Q: What does DFT (PBE) give for copper bismuth antimonide (Cu2BiSb) [P-6m2] (-2% isotropic strain within the (0001) plane)?
A: The lattice constant a is 4.224 Å, the lattice constant c is 5.283 Å, the density is 9.314 g/cm³, the mean distance to the nearest neighbour is 2.654 Å, the shortest distance from Sb to its first shell of neighbours is 2.748 Å and the longest distance from Sb to its first shell of neighbours is 2.748 Å.

Task: estimate the DFT (PBEsol) result for gallium aluminum phosphide (Ga2AlP3) [I-4m2] (-0.75% isotropic strain within the (001) plane).
Answer: energy relative to the unstrained cell 1.056 meV/atom and mean in-plane stress, positive in tension -1.046 GPa

Task: estimate the DFT (PBE) result for fcc Co (remark: doubtful).
Answer: transverse speed of sound in a polycrystal 4.101 km/s, elastic Debye temperature 622.9 K, elastic constant C11 506.5 GPa, elastic constant C12 85.90 GPa, elastic constant C13 182.4 GPa and elastic constant C33 409.6 GPa
In the lab, it shows a Debye temperature of 410 K (cubic), a C11 of 225 GPa (298 K) and a C12 of 160 GPa (298 K). In the lab, Co (P63/mmc) shows a transverse speed of sound of 3000 m/s.

Q: What does HSE06@PBE give for calcium aluminum tantalum oxide (Ca2AlTaO6) [P4/mmm]?
A: The calculated smallest direct gap is 4.208 eV.

Task: estimate the DFT (PBE) result for Zr2FeCo3 [R-3m].
Answer: volume 13.9 Å³/atom

Q: What does DFT-LDA give for ordered Sn0.875Si0.125 [P-43m]?
A: The bulk modulus is 50 GPa.

Q: What does DFT (PBEsol) give for Ni4O8SiTi [F-43m]?
A: The shear modulus (Hill average) is 68.40 GPa, the Young's modulus (Hill average) is 185.0 GPa, the elastic constant C11 is 307.9 GPa, the elastic constant C12 is 158.6 GPa, the elastic constant C44 is 64.52 GPa and the largest spin moment on one atom is 1.514 μB.

Task: estimate the MS2 result for ScGaAl2P4 [P4/mmm] (+3% biaxial strain in the (001) plane).
Answer: density of states within about 0.2 eV of the Fermi level 0.259 states/eV per atom

Q: What does PBE+D3 give for CuAu-ordered Ga0.5Al0.5As [P-4m2]?
A: The volume is 23.3 Å³/atom.

Task: estimate the PET-OMat-S (machine-learned potential) result for the Pt-Ag-Sn compound PtAgSn2 [P-3m1].
Answer: energy of formation -0.28 eV/atom

Task: estimate the DFT (PBE) result for indium gallium phosphide (In2GaP3) [P3m1].
Answer: lattice constant a 4.108 Å, lattice constant c 10.09 Å, density 4.418 g/cm³ and mean distance to the nearest neighbour 2.479 Å

Q: What does DFT (PBEsol) give for AsCuF3Li4 [P6/mmm] (P = 3 GPa)?
A: The volume is 11.8 Å³/atom.

Q: What does PET-OMat-S (machine-learned potential) give for ordered PbS0.75Se0.25 [Cmmm]?
A: The energy of formation is -0.55 eV/atom.

Q: What does DFT-LDA give for B2 AgMg?
A: The calculated band gap is 0.00 eV.
In the lab, it shows a band gap of 0 eV (metallic, no gap).

Q: What does RPBE give for the In-Tl-Bi compound InTlBi2 [P3m1]?
A: The density of states within about 0.2 eV of the Fermi level is 0.078 states/eV per atom.

Task: estimate the HSE06@PBE result for aluminum tantalum oxide (AlTaO4) [I41md] (+3% biaxial strain in (001), no Poisson relaxation).
Answer: calculated band gap 4.65 eV

Task: estimate the r2SCAN meta-GGA result for cobalt silver germanide (CoAgGe2) [Pmn21] (remark: doubtful: it includes the strain energy of another functional's geometry).
Answer: energy of formation 0.25 eV/atom

Q: What does DFT (PBE) give for Hf2Ti3N5 [R-3m] (-1.5% uniaxial strain along [0001])?
A: The mean transverse strain is 0.433 %.

Q: What does PET-OMat-S (machine-learned potential) give for CdZnTe2 [R3m] (+1.2% shear strain between [1-100] and [0001])?
A: The energy relative to the unstrained cell is 0.210 meV/atom and the shear stress is 0.172 GPa.

Task: estimate the PBE+D3(BJ) result for InGaSe2 [P-3m1].
Answer: volume 26.9 Å³/atom

Task: estimate the SevenNet-0 (machine-learned potential) result for cesium calcium vanadium oxide (Cs2CaV4O12) [P4/mmm].
Answer: lowest optical phonon at the zone centre (negative if imaginary) 42.37 cm⁻¹

Task: estimate the Stillinger-Weber (force field) result for Zn2SSe [R3m] (remark: without LO-TO splitting).
Answer: top optical phonon 446 cm-1

Q: What does PET-OMat-S (machine-learned potential) give for the Mn-Fe-Ni compound MnFeNi6 [P4/mmm]?
A: The elastic constant C44 is 133.4 GPa, the Poisson's ratio (Hill average) is 0.270, the longitudinal speed of sound in a polycrystal is 5.851 km/s, the transverse speed of sound in a polycrystal is 3.283 km/s and the elastic Debye temperature is 487.0 K.

Q: What does DFT (PBE) give for In2AlGaP3As [Pmm2] (at 1 GPa)?
A: The lowest optical phonon at the zone centre (negative if imaginary) is 63.77 cm⁻¹.

Task: estimate the DFT (PBE) result for Heusler MnPd2Sb [Fm-3m].
Answer: volume 16.9 Å³/atom
Measurements on MnPd2Sb (Fm-3m) find a volume of 16.57 Å³/atom (diffraction).

Task: estimate the DFT (PBE) result for marcasite-type RuSb2 (+2.4% biaxial strain in (001), no Poisson relaxation) (remark: without LO-TO splitting).
Answer: top optical phonon 208 cm-1

Q: What does GW (G0W0 from LDA) give for wurtzite BeO [P63mc] (+2.4% biaxial strain in the (10-10) plane, other dimensions held)?
A: The calculated smallest direct gap is 10.04 eV.
In the lab, unstrained BeO (P63mc) shows a band gap of 10.6 eV.

Q: What does PET-OMat-S (machine-learned potential) give for Hg5S4Se [I-4m2]?
A: The volume is 27.7 Å³/atom.

Task: estimate the DFT (PBE) result for scandium indium nitride (Sc6InN7) [R-3m] (uniaxial [11-20] strain of +2.25%).
Answer: lattice constant c 54.73 Å, density 4.807 g/cm³, mean distance to the nearest neighbour 2.251 Å, shortest distance from Sc to its first shell of neighbours 2.234 Å, longest distance from Sc to its first shell of neighbours 2.299 Å and mean transverse strain -0.428 %

Q: What does DFT (PBE) give for Li2PPbSb [P4mm] (remark: doubtful)?
A: The density of states within about 0.2 eV of the Fermi level is 0.362 states/eV per atom.

Task: estimate the DFT-LDA result for Ti2CN [P3m1] (-2.4% uniaxial strain along [0001]).
Answer: density of states within about 0.4 eV of the Fermi level 0.299 states/eV per atom

Task: estimate the r2SCAN meta-GGA result for As2Ga5InN4 [P3m1].
Answer: energy of formation -0.26 eV/atom